DFT results

compound & symmetry & system & functional & remark & result & experimental value \\
\hline
tetragonal PtPdAu6 intermetallic & P4/mmm, #123 & - & EAM (force field) & - & lowest zone-center optical phonon frequency (negative if imaginary) 58.53 1/cm & - \\
tetragonal IrPtAl2 intermetallic & P4/mmm, #123 & - & DFT (PBEsol) & - & volume 13.9 Å3/atom & - \\
cubic Zn2La intermetallic & Fd-3m, #227 & - & DFT (PBE) & - & calculated band gap Eg 0.00 eV & - \\
trigonal C5 Hf2 Si3 & P3m1, #156 & - & r2SCAN meta-GGA & - & electron effective mass 0.74 m_e & - \\
trigonal SnTiS4 (tin titanium sulfide) & P3m1, #156 & - & DFT (PBE) & doubtful: it includes the strain energy of another functional's geometry & E_f -0.78 eV/atom & - \\
hafnia (HfO2) & - & 2D sheet & optB88-vdW & - & E_vac − E_CBM 3.20 eV & - \\
CoNiGeSi & Pmn21 & +2.4% uniaxial strain along [010], other dimensions held & SevenNet-0 (machine-learned potential) & - & E_strained − E_unstrained 5.130 meV atom⁻¹; uniaxial tensile stress (negative in compression) 5.257 GPa & - \\
rhombohedral ordered Sn0.5Ge0.1Si0.4 & R3m, #160 & -1% biaxial strain in the (11-20) plane & PET-MAD-S 1.6 (machine-learned potential) & - & E_strained − E_unstrained 1.961 meV atom⁻¹; direction-averaged in-plane stress σip (positive for tension) -1.135 GPa & - \\
TmNi2B2C & I4/mmm & +4.5% shear strain between [001] and [100] & DFT (PBE) & - & magnetic moment 0.24 μB per atom & - \\
orthorhombic palladium disulfide (PdS2) & Pbca, #61 & - & LAK & - & calculated band gap Eg 0.00 eV & band gap 0.7 eV \\
rhombohedral ordered Cd0.5Zn0.5O & R3m, #160 & - & DFT (PBEsol) & - & volume 13.9 Å3/atom & - \\
tetragonal ordered Ti0.75Zr0.25O2 & P-4m2, #115 & on the lattice of Hf3ZrO8 & PBE0 & - & calculated band gap Eg 4.12 eV & - \\
rock salt titanium mononitride & - & +2% uniaxial strain along [001], other dimensions held & DFT-LDA & - & density of states at the Fermi level 0.403 states/eV per atom; mean magnitude of the group velocity on the Fermi surface 7.391 10⁵ m/s; E_strained − E_unstrained 7.562 meV atom⁻¹; uniaxial tensile stress (negative in compression) 12.43 GPa & - \\
rhombohedral Bi2MnFeO6 (bismuth manganese iron oxide) & R3, #146 & - & DFT (PBE) & - & magnetic moment 0.71 μB per atom & - \\
orthorhombic S1 Sb1 Zn1 & Pnma, #62 & - & HSEsol & - & calculated band gap Eg 0.00 eV & - \\
monoclinic C5 Pb1 Si5 Sn1 & Cm, #8 & - & DFT (PBEsol) & - & density 5.469 g/cm3; average nearest-neighbour interatomic distance 1.987 Å; cell parameter a 12.63 Å; cell parameter along the b axis 3.208 Å; lattice parameter c 8.160 Å; conventional unit cell angle β 104.7 ° & - \\